We ran PBEsol+D3(BJ) on Ga3AlP2As2 [Fmm2] (+1.5% biaxial strain in the (100) plane, other dimensions held) and found that its calculated smallest direct gap is 1.068 eV.

We ran HSE06 on MgAg2SiTeSe3 [Cm, monoclinic] and found that its calculated smallest direct gap is 1.607 eV.

When Ge2ZnO2Cl2 [C2/m] is calculated with rev-vdW-DF2, the calculated smallest direct gap is 2.530 eV.

We ran mBJ on C2HgN2 [I-42d] (at 2 GPa) and found that its calculated smallest direct gap is 5.855 eV.

When C5H8NO3PS [P21/c] (at 3 GPa) is calculated with HSE06+D3(BJ), the calculated smallest direct gap is 3.740 eV.

Measurements on unstrained TeO2 (alpha-TeO2 (paratellurite), P41212) find a smallest direct gap of 3.79 eV (powder, diffuse reflectance spectroscopy). When gamma-tellurium dioxide [P212121, orthorhombic] (+2% uniaxial strain along [001], other dimensions held) is calculated with DSH+SOC (remark: doubtful: a control may not isolate what it is meant to, or may not be quite as described), the calculated smallest direct gap is 5.499 eV.

We ran AM05 on Cu2GeSSe2 [Cmc21, orthorhombic] (+1.12% shear strain between [100] and [010]) and found that its calculated smallest direct gap is 0.245 eV.

When Lu2Pt2O7 [Fd-3m] is calculated with PBEsol, the calculated smallest direct gap is 1.994 eV.

We ran DD-RSH-CAM on RbCdInI4Br2 [C2, monoclinic] (-1.5% biaxial strain in the (001) plane) and found that its calculated smallest direct gap is 4.145 eV.

We ran HSE06+D3(BJ) on C6H9N3S2 [P21] (+3% biaxial strain in the (001) plane, other dimensions held) (remark: doubtful: the cell isn't fully relaxed) and found that its calculated smallest direct gap is 2.925 eV, its hole mass (harmonic mean over directions) is 3.485 m_e, its energy relative to the unstrained cell is 0.983 meV/atom and its mean in-plane stress, positive in tension is 0.346 GPa.

We ran rev-vdW-DF2 on C4Cl3CoO4Pb [R3, rhombohedral] (on the lattice of C4Cl3CoO4Ge) and found that its calculated smallest direct gap is 1.704 eV.

We ran TASK on La2Hf2O5Se2 [I4/mmm, tetragonal] (-0.75% biaxial strain in the (001) plane) and found that its calculated smallest direct gap is 2.875 eV.

When BaZnGe2O6 [R-3, rhombohedral] (on the lattice of SrZnGe2O6) is calculated with mBJ, the calculated smallest direct gap is 5.523 eV.

We ran r²SCAN+D3(BJ) on HfGeSeTe3 [Cmc21, orthorhombic] and found that its calculated smallest direct gap is 0.801 eV.

Measurements on SrIn2O4 (tunnel structure, Pnma) find a band gap of 3.6 eV. We ran HSE06 on strontium indate [Ama2, orthorhombic] and found that its calculated smallest direct gap is 2.894 eV and its hole mass (harmonic mean over directions) is 1.332 m_e.

When Lu3O4I [P4/mmm, tetragonal] is calculated with HSE06, the calculated smallest direct gap is 2.563 eV.

When Rb2LiNF6 [Fm-3m, cubic] is calculated with DD-RSH-CAM, the calculated smallest direct gap is 6.710 eV.

When ZnIn2GeO6 [R3] (-2.4% uniaxial strain along [0001]) is calculated with HSE06, the calculated smallest direct gap is 3.443 eV, the energy relative to the unstrained cell is 4.004 meV/atom and the uniaxial stress, positive in tension is -4.449 GPa.

When unstrained ZnSnO3 (R-3) is measured, the optical gap is 3.7 eV (at an unstated temperature, by optical absorption). We ran r²SCAN0 on ilmenite-type zinc metastannate [R-3, rhombohedral] (-3% uniaxial strain along [0001]) and found that its calculated smallest direct gap is 4.650 eV.

We ran PBE0 on Cs3Na3Sb2 [P3m1, trigonal] (on the lattice of Cs3Na3Bi2) and found that its calculated smallest direct gap is 1.170 eV.

We ran HSEsol on SiCl3 [R-3] (at 0.5 GPa) and found that its calculated smallest direct gap is 6.434 eV and its median energy of the optical transitions is 10.99 eV.

When BiBr2I [C2/m, monoclinic] is calculated with LDA, the calculated smallest direct gap is 2.429 eV.

As measured, BiNbO4 (P-1) has an optical gap of 3.36 eV (at an unstated temperature, by diffuse reflectance, on a polycrystal). We ran PBEsol on bismuth niobate [Cmc21, orthorhombic] and found that its calculated smallest direct gap is 2.751 eV.

When KAgO2 [Cmcm] is calculated with GW (G₀W₀@HSE06), the calculated smallest direct gap is 4.096 eV.

When C4H16Cl6N2Pt [Immm, orthorhombic] (at 4 GPa) is calculated with r²SCANh, the calculated smallest direct gap is 3.174 eV.

We ran PBE0 on Ca2Ti2S3O3 [Fmm2, orthorhombic] and found that its calculated smallest direct gap is 2.001 eV.

We ran rVV10 on Pb4H6Cl10Si4 [P-1, triclinic] (at 1.5 GPa) and found that its calculated smallest direct gap is 1.579 eV.

When Cu2CdSiSe3Te [Cm, monoclinic] (at 0.5 GPa) is calculated with PBEsol, the calculated smallest direct gap is 0.331 eV.

When cesium dichlorobromide [P63/mmc, hexagonal] (+2% biaxial strain in the (0001) plane) is calculated with PBE0, the calculated smallest direct gap is 4.720 eV.

In experiments on Al0.40Ga0.60As (alloy, F-43m), the band gap is 1.92 eV (film, 296 K, band-edge photoluminescence peak energy, composition by AES). When Ga3Al2As5 [I-4m2, tetragonal] is calculated with TPSS, the calculated smallest direct gap is 1.020 eV.

We ran r²SCAN0 on Br [Fmmm] and found that its calculated smallest direct gap is 2.697 eV.

When Ag2TiS3 [Cmc21, orthorhombic] is calculated with SCAN, the calculated smallest direct gap is 0.961 eV.